| Crystal | Space group | System | Functional | Remark | Result | experimental value |
|---|---|---|---|---|---|---|
| Ba2ZrS2Te2 | I4/mmm | - | revM06 | - | calculated minimum direct band gap 2.043 eV | - |
| In2O3 (indium sesquioxide) | R-3 | +2.25% [11-20]/[1-100] shear strain | r2SCAN | without LO-TO splitting | ω_max(Γ) 611 1/cm | In2O3 (Ia-3): highest zone-centre phonon 636 cm⁻¹ (at 10 K, by Raman spectroscopy, on a single crystal) |
| Ba4PTe2I | I4/mmm | - | LDA | - | electron band mass 0.29 m₀ | - |
| SrMgAg2Zn2 | P-3m1 | - | r2SCAN | - | out-of-plane (c-axis) ρλ product 24.16 10⁻¹⁶ Ω m² | - |
| LuCu2GaS4 | I-4 | - | PET-OMat-S (machine-learned potential) | without LO-TO splitting | ω_max(Γ) 326 1/cm | - |
| L10 VPt | - | - | PBEsol | - | lowest zone-center optical phonon frequency (negative if imaginary) 176.7 1/cm; directionally averaged linear coefficient of thermal expansion (CTE) at 300 K 7.804 ppm/K; basal-plane linear expansion coefficient α_⊥ at 300 K 7.026 ppm/K; linear thermal expansivity along c at 300 K 9.360 ppm/K; mean Gruneisen parameter ⟨γ⟩ (300 K) 2.211 | - |
| YCu4Ag | F-43m | same cell size and shape as YPd4Ag | WC | - | electronic density of states near the Fermi level (within about 0.2 eV) 0.657 states/eV per atom | - |
| Sn4PbS2Se3 | Imm2 | at p = 2 GPa | PBEsol | without LO-TO splitting | ω_max(Γ) 200 1/cm | - |
| ordered Ca2PCl0.5I0.5 | R-3m | - | r2SCAN | - | reciprocal of the direction-averaged inverse hole effective mass 0.772 m₀ | - |
| delta-tungsten mononitride | P-6m2 | +3.6% [1-100]/[11-20] shear strain | r2SCAN | without LO-TO splitting | ω_max(Γ) 478 1/cm | - |
| LiFeF4 | Cmmm | - | PBEsol+SOC | - | maximum spin magnetic moment on a single atom 4.066 Bohr magnetons; maximum absolute local orbital moment 0.017 Bohr magnetons | - |
| La3SbAs2 | Immm | - | PET-OMAD-S (machine-learned potential) | - | ΔE_f -1.27 eV/atom | - |